Computed values

## monoclinic Ru2GeSi (P21/m, no. 11)
DFT (PBEsol) results
ρ_calc: 9.034 g/cm^3
mean nearest-neighbour (NN) spacing: 2.448 Å
lattice parameter a: 5.824 Å
b: 2.981 Å
unit-cell parameter c: 6.413 Å
conventional-cell β: 90.55 deg

## rhombohedral SrBaPI (R3m, no. 160)
DFT (PBEsol) results
ρ_calc: 4.384 g/cm^3
mean nearest-neighbour (NN) spacing: 3.173 Å
lattice parameter a: 4.578 Å
unit-cell parameter c: 23.97 Å
average P-site bond length (6 nearest neighbors): 3.084 Å

## rhombohedral TaLaBa2O6 (R-3, no. 148)
DFT (PBEsol) results
ρ_calc: 7.232 g/cm^3
mean nearest-neighbour (NN) spacing: 2.172 Å
lattice parameter a: 6.120 Å
unit-cell parameter c: 14.66 Å
average La-site bond length (6 nearest neighbors): 2.368 Å

## monoclinic In4S3Te3 (C2/m, no. 12)
PBE+D3(BJ) results
ρ_calc: 5.763 g/cm^3
mean nearest-neighbour (NN) spacing: 2.683 Å
lattice parameter a: 19.38 Å
b: 3.978 Å
unit-cell parameter c: 7.057 Å
conventional-cell β: 96.24 deg

## cubic MoAgO3 (Pm-3m, no. 221)
DFT (PBEsol) results
ρ_calc: 7.198 g/cm^3
mean nearest-neighbour (NN) spacing: 2.097 Å
lattice parameter a: 3.873 Å
average Mo-site bond length (6 nearest neighbors): 1.936 Å

## tetragonal ZnSn2H6 (I4/mmm, no. 139)
DFT (PBEsol) results
ρ_calc: 5.384 g/cm^3
mean nearest-neighbour (NN) spacing: 1.991 Å
lattice parameter a: 3.400 Å
unit-cell parameter c: 16.48 Å
average Sn-site bond length (8 nearest neighbors): 2.373 Å

## Cs4PdNiBi4 (C2/m)
DFT (PBEsol) results
ρ_calc: 6.586 g/cm^3
mean nearest-neighbour (NN) spacing: 3.008 Å
lattice parameter a: 14.88 Å
b: 7.654 Å
unit-cell parameter c: 6.787 Å
conventional-cell β: 91.30 deg

## trigonal SiC3O8 (P3m1, no. 156)
DFT (PBE) results
ρ_calc: 1.704 g/cm^3
mean nearest-neighbour (NN) spacing: 1.311 Å
lattice parameter a: 4.626 Å
unit-cell parameter c: 10.10 Å
average C-site bond length (4 nearest neighbors): 1.599 Å

## cubic Fe4N (Pm-3m, no. 221)
DFT (PBEsol) results
ρ_calc: 7.784 g/cm^3
expt.: density 7.21 g/cm³ (roaldite, γ')

## BaSrTi2O6 (Fm-3m), -1.6% uniaxial strain along [001]
DFT (PBE) results
ρ_calc: 5.510 g/cm^3
mean nearest-neighbour (NN) spacing: 2.145 Å
shortest O–neighbor distance in the first coordination shell: 1.961 Å
longest center-to-vertex distance in the O coordination polyhedron: 2.001 Å
mean strain normal to the load axis: 0.421 %

## trigonal GeBi3SbS7 (P3m1, no. 156)
rev-vdW-DF2 results
ρ_calc: 5.860 g/cm^3
mean nearest-neighbour (NN) spacing: 2.748 Å
lattice parameter a: 3.975 Å
unit-cell parameter c: 21.66 Å
average first-shell bond length around the S site: 2.823 Å

## tetragonal ZrTiN2 (P4/mmm, no. 123)
DFT (PBEsol) results
ρ_calc: 6.477 g/cm^3
mean nearest-neighbour (NN) spacing: 2.197 Å
lattice parameter a: 3.122 Å
unit-cell parameter c: 4.394 Å
average Ti-site bond length (6 nearest neighbors): 2.204 Å

## orthorhombic PdNi3 (Cmmm, no. 65)
DFT (PBE) results
ρ_calc: 9.495 g/cm^3
mean nearest-neighbour (NN) spacing: 2.448 Å
lattice parameter a: 2.663 Å
b: 4.353 Å
unit-cell parameter c: 8.523 Å
average Pd-site bond length (10 nearest neighbors): 2.598 Å

## rhombohedral FePt (R-3m, no. 166)
DFT (PBEsol) results
ρ_calc: 15.33 g/cm^3
mean nearest-neighbour (NN) spacing: 2.666 Å
lattice parameter a: 2.691 Å
unit-cell parameter c: 13.00 Å
average Pt-site bond length (12 nearest neighbors): 2.679 Å
expt.: FePt (tetraferroplatinum, tetragonal, P4/mmm): density 15.16 g/cm³

## CuAu-type PtNi
DFT (PBEsol) results
ρ_calc: 16.42 g/cm^3
mean nearest-neighbour (NN) spacing: 2.603 Å
lattice parameter a: 2.683 Å
unit-cell parameter c: 3.565 Å
d_min(Pt–any atom): 2.603 Å

## orthorhombic La2O3 (Pnma, no. 62)
DFT (PBE) results
ρ_calc: 6.692 g/cm^3
mean nearest-neighbour (NN) spacing: 2.420 Å
lattice parameter a: 6.345 Å
b: 3.616 Å
unit-cell parameter c: 14.09 Å
d_min(La–any atom): 2.367 Å
expt.: La2O3 (hexagonal, P-3m1): density 6.48 g/cm³ (X-ray cell dimensions)

## NaCl-type SnS
DFT (PBEsol) results
ρ_calc: 5.292 g/cm^3
mean nearest-neighbour (NN) spacing: 2.871 Å
lattice parameter a: 5.741 Å
average S-site bond length (6 nearest neighbors): 2.871 Å
expt.: a = 5.8 Å (diffraction); SnS (herzenbergite, Pnma): density 5.22 g/cm³

## tetragonal SiWO5 (I4mm, no. 107)
DFT (r2SCAN) results
ρ_calc: 4.700 g/cm^3
mean nearest-neighbour (NN) spacing: 1.713 Å
lattice parameter a: 4.916 Å
unit-cell parameter c: 8.536 Å
average Si-site bond length (5 nearest neighbors): 1.702 Å

## tetragonal GePdO2 (P4/mmm, no. 123)
DFT (PBEsol) results
ρ_calc: 7.263 g/cm^3
mean nearest-neighbour (NN) spacing: 2.130 Å
lattice parameter a: 4.009 Å
unit-cell parameter c: 3.002 Å
average Ge-site bond length (8 nearest neighbors): 2.504 Å

## W2In2GaC (Amm2)
DFT (PBEsol) results
ρ_calc: 10.95 g/cm^3
mean nearest-neighbour (NN) spacing: 2.508 Å
lattice parameter a: 2.919 Å
b: 2.842 Å
unit-cell parameter c: 24.83 Å
average Ga-site bond length (2 nearest neighbors): 2.710 Å

## orthorhombic SnV2SiO8 (Imm2, no. 44)
DFT (PBEsol) results
ρ_calc: 5.300 g/cm^3
mean nearest-neighbour (NN) spacing: 1.842 Å
lattice parameter a: 6.325 Å
b: 6.326 Å
unit-cell parameter c: 5.899 Å
average V-site bond length (6 nearest neighbors): 1.930 Å

## orthorhombic MnPtCo2 (Pmmm, no. 47)
DFT (PBEsol) results
remark: not the ground state
ρ_calc: 13.23 g/cm^3
mean nearest-neighbour (NN) spacing: 2.443 Å
lattice parameter a: 2.591 Å
b: 3.414 Å
unit-cell parameter c: 5.219 Å
average Mn-site bond length (12 nearest neighbors): 2.500 Å

## In (R-3m)
DFT-LDA results
ρ_calc: 7.644 g/cm^3
lattice parameter a: 3.600 Å
expt.: In (A6, I4/mmm): density 7.31 g/cm³ (298 K)

## cubic perovskite CrLaO3
DFT (PBEsol) results
remark: not the ground state
ρ_calc: 6.975 g/cm^3
mean nearest-neighbour (NN) spacing: 2.082 Å
lattice parameter a: 3.846 Å
average Cr-site bond length (6 nearest neighbors): 1.923 Å
expt.: a = 3.9 Å (diffraction); CrLaO3 (Pnma): density 6.7 g/cm³